PBE+rVV10L run on ordered NbSe0.5Te1.5 (P3m1, #156) finished: electronic density of states near the Fermi level (within about 0.2 eV) = 1.056 states/eV per atom
DFT-HSE06 run on Al2Cu3O6Y (C2/m, #12) finished: calculated smallest direct gap = 3.488 eV
DFT (LDA) run on AlBaHSi (P3m1, #156), +0.5% biaxial strain in the (0001) plane finished: energy relative to the unstrained structure = 0.471 meV per atom, average of the two in-plane principal stresses (tension taken as positive) = 0.748 GPa
DFT-r2SCAN run on CrFeV2O8 (C2/m) finished: magnetization M = 0.2 μB per atom
TPSS run on CdTe, -1% biaxial strain in the (110) plane finished: volume per atom = 36 Å3/atom [experiment: unstrained CdTe (F-43m): volume 34.01 Å³/atom (diffraction)]
DFT-PBE run on NbMo4 (Fmmm) finished: ρ_calc = 9.774 g/cc, mean nearest-neighbour distance = 2.732 Å, unit cell dimension a = 3.186 Å, b lattice parameter = 4.513 Å, c = 22.53 Å, average distance from the Nb site to its 8 nearest neighbors = 2.786 Å
DFT-r2SCAN run on Cd2S3Se2Zn3 (R3m, #160), -1.5% uniaxial strain along [0001] finished: unit cell dimension a = 4.037 Å, c = 48.86 Å, ρ_calc = 4.877 g/cc, mean nearest-neighbour distance = 2.383 Å, d_min(Cd–first shell) = 2.508 Å, maximum first-shell Cd–neighbour separation r_max = 2.628 Å
revTPSS run on O6RuSr2Zr (Pmna, #53) finished: calculated band gap = 0.0 eV
PET-OMat-S (machine-learned potential) run on Mn3Si (Pm-3m, #221) finished: volume per atom = 12 Å3/atom [experiment: Mn3Si (Fm-3m): volume 11.67 Å³/atom (diffraction)]
DFT-PBEsol run on CoFe6Pt (R-3m, #166) finished: magnetization M = 2.3 μB per atom
PBE+U run on B2CoMn2O6 (Pnnm, #58) finished: magnetization M = 0.0 μB per atom
PET-MAD-S 1.6 (machine-learned potential) run on CGe7 (P3m1, #156) finished: volume per atom = 20 Å3/atom
DFT-PBE run on CuAu-I-type GaSb0.5As0.5, +3.38% shear strain between [110] and [001] finished: lowest zone-centre optic mode frequency (negative when imaginary) = 60.03 cm⁻¹
DFT-PBE run on GeNiSi (P6_3/mmc, #194) (remark: doubtful: it includes the strain energy of another functional's geometry) finished: formation enthalpy = 0.4 eV per atom
PBE+U run on Al4Cr3NaO12 (R-3, #148) finished: volume per atom = 9 Å3/atom
LAK run on GeIrPtSi (Pm, #6) (remark: doubtful: it includes the strain energy of another functional's geometry) finished: formation enthalpy = -0.6 eV per atom
PET-MAD-S 1.6 (machine-learned potential) run on Mg4H7F (Amm2), -1.5% uniaxial strain along [010] finished: volume per atom = 10 Å3/atom
DFT-PBEsol run on MoRu3 (Pm-3m) finished: C44 = 241.1 GPa, Poisson's ratio ν_H in the Hill approximation = 0.269, polycrystalline P-wave velocity = 6.881 km s⁻¹, transverse acoustic velocity v_T in polycrystalline form = 3.869 km s⁻¹, Debye temperature Θ_D from the average sound velocity = 534.2 K
WC run on HfSi4W2Zr (Pmm2, #25), at 4 GPa finished: electronic density of states near the Fermi level (within about 0.2 eV) = 0.343 states/eV per atom
PBE+D3(BJ) run on WVS4 (P-6m2), +0.5% uniaxial strain along [1-100] finished: volume per atom = 17 Å3/atom
DFT-PBEsol run on BaSnS2 (R-3m) finished: volume per atom = 28 Å3/atom [experiment: BaSnS2 (P21/c): volume 28.57 Å³/atom (diffraction)]
r2SCAN+rVV10 run on N2SiZn (P-6m2, #187), on the lattice of ZnGeN2 finished: mean nearest-neighbour distance = 1.862 Å, average distance from the Si site to its 3 nearest neighbors = 1.862 Å
PET-OMat-S (machine-learned potential) run on ordered W0.5Mo0.5O3 (P4mm, #99) (remark: without LO-TO splitting) finished: highest phonon wavenumber at q = 0 (without LO–TO splitting) = 964 cm⁻¹
DFT-r2SCAN run on CdSSeZn (Pmm2, #25) finished: volume per atom = 24 Å3/atom
EAM (force field) run on Au2Pt (I4/mmm, #139) finished: volume per atom = 16 Å3/atom
PET-OMat-S (machine-learned potential) run on K2PtH6 (Fm-3m), -1.2% biaxial strain in the (110) plane finished: volume per atom = 15 Å3/atom
DFT-r2SCAN run on Hf2N2O (Cc) (remark: doubtful: two programs disagree under PBEsol) finished: formation enthalpy = -2.5 eV per atom
MACE-MPA-0 (machine-learned potential) run on GeSiW (P4mm, #99) finished: volume per atom = 14 Å3/atom
DFT-PBE run on BaSi (Cmcm, #63), at 1.5 GPa finished: volume per atom = 31 Å3/atom [experiment: BaSi (Cmcm) at ambient pressure: volume 30.97 Å³/atom (diffraction)]
DFT-PBEsol run on AlS6Si2 (C222, #21) finished: electronic density of states near the Fermi level (within about 0.2 eV) = 0.672 states/eV per atom
rev-vdW-DF2 run on Br2Ni (R-3m, #166) finished: Voigt–Reuss–Hill shear modulus = 14.62 GPa, Hill Young's modulus E_H = 37.18 GPa, C11 = 84.36 GPa, C12 = 24.65 GPa, C13 = 9.56 GPa, C33 = 28.27 GPa
DFT-PBE run on CTaZr (P3m1, #156) finished: volume per atom = 15 Å3/atom